Simulation summary

Calculations on the neutral Sn self-interstitial (Sn_i) in SnCd3Pb4Se8 (Pm) (supercell size: 32 atoms, reference: pure elements) with BLYP (remark: doubtful: it includes the strain energy of another functional's geometry) yield a ΔE_f of 3.17 eV. With DFT-r2SCAN, we obtain for Ir-site Au (Au_Ir) in Ni9Pt2Ir (P4/mmm) (1 in every 4 substituted) a DOS within ~0.4 eV of E_F of 1.117 states/eV per atom, a spin polarization around the Fermi energy of -66.49 % and a maximum site-projected spin moment of 0.992 μ_B. With DFT-r2SCAN, we obtain for the (110) surface plane of Cu3YLa2O6 (C2/m) (10.8 Å thick film) a calculated bandgap of 2.59 eV. Calculations on a sheet of WFeO4Cl (P4/nmm) (1-layer) with r2SCAN+rVV10 (remark: not the ground state; doubtful) yield a reciprocal of the direction-averaged inverse hole effective mass of 4.303 mₑ. With SG4, we obtain for the (001) surface plane of Sn2AuPd8 (Immm) (6.0 Å thick film) a workfunction of 4.82 eV. With DFT-PBEsol, we obtain for wurtzite InAs (P63mc) a stiffness matrix element C44 of 21.02 GPa, a polycrystalline Poisson's ratio ν (Hill average) of 0.302, an aggregate compressional wave velocity V_P of 4.000 km s⁻¹, an isotropic aggregate V_S of 2.131 km s⁻¹ and a θ_D from the mean sound velocity of 232.9 K. In the lab, InAs (F-43m) shows a Poisson's ratio of 0.282 (isotropic average of measured elastic constants), a longitudinal speed of sound of 4.35 km/s and a transverse speed of sound of 2.35 km/s. In the lab, InAs (sphalerite, F-43m) shows a Debye temperature of 249 K (0 K). With PBEsol+DMFT, we obtain for Mg-site Cu (Cu_Mg) in LiNbO3-type magnesium metatitanate (R3c) (1 in every 8 substituted) a maximum dynamically screened moment of a d shell in the paramagnetic state of 0.931 μ_B and a maximum short-time (τ = 0) d-shell moment of 0.978 μ_B. Calculations on Fe4ScLuC4 (F222) with DFT-HSE06 yield an average volume per atom of 10.3 Å³/atom. Calculations on Y5LaAs6 (C2/m) with optB88-vdW yield a DOS within ~0.4 eV of E_F of 0.119 states/eV per atom. Calculations on a neutral vacancy on the Sr sublattice (V_Sr) (9-fold site) in AuSr6N (C2/m) (calculated in a cell of 32 atoms) with DFT-r2SCAN yield a maximum host-atom displacement of 0.437 Å. Calculations on the (11-20) surface plane of NiPd2Ge4 (R-3m) (3.9 Å thick film) with DFT-r2SCAN yield a workfunction of 4.81 eV. Calculations on Cs2MgI4 (I4/mmm) with DFT-PBEsol yield a calculated maximum gap around the Fermi energy of 2.684 eV and a calculated gap between the highest occupied and lowest unoccupied levels of 2.684 eV. With mBEEF, we obtain for Hf-site Mo (Mo_Hf) (site 3 of 5) in ZrHf5C3N3 (P3m1) (1 in every 15 substituted) a DOS within ~0.4 eV of E_F of 0.218 states/eV per atom. With SevenNet-0 (machine-learned potential), we obtain for Te-site Cl (Cl_Te) (site 2 of 4) in ZnHg2STe2 (Cm) (1 in every 12 substituted) a substitution energy E_sub of -1.21 eV. With HISS, we obtain for a sheet of Zr3S2Se4 an EA of 4.98 eV. With HISS, we obtain for the (110) surface plane of nickel(II) molybdate (NiMoO4) (Cmcm) (4.7 Å thick film) a calculated bandgap of 3.97 eV. In the lab, bulk NiMoO4 (monoclinic alpha-NiMoO4, C2/m) shows a band gap of 2.35 eV (powder, UV-Vis absorption).